| formula | space group | system | method | remark | highest zone-center phonon [cm-1] | expt. |
|---|---|---|---|---|---|---|
| NaLuS2 | R-3m | sheared by +3.6% between the [1-100] and [11-20] axes | PBE | without LO-TO splitting | 279 | - |
| Ni2Zn2PAs | P4mm | - | SevenNet-l3i5 (machine-learned potential) | without LO-TO splitting | 280 | - |
| hexagonal perovskite CsMgCl3 | - | - | PBE | without LO-TO splitting | 362 | - |
| 1T-SnSe2 | P-3m1 | at 4 GPa | LDA | without LO-TO splitting | 242 | - |
| GaP | F-43m | on the lattice of GaAs | PBE | without LO-TO splitting | 294 | unstrained GaP (F-43m): highest zone-centre phonon 364.2 cm⁻¹ (far-infrared ellipsometry) |
| MoNb2CN2 | P-6m2 | - | MACE-MPA-0 (machine-learned potential) | without LO-TO splitting | 602 | - |
| alpha′-Ag3In | Pm-3m | - | LAK | without LO-TO splitting | 136 | - |
| Nb2TaGeO8 | Pmm2 | - | SevenNet-l3i5 (machine-learned potential) | doubtful: it relaxed to a cell whose proportions differ from the given one's by over 8%; without LO-TO splitting | 681 | - |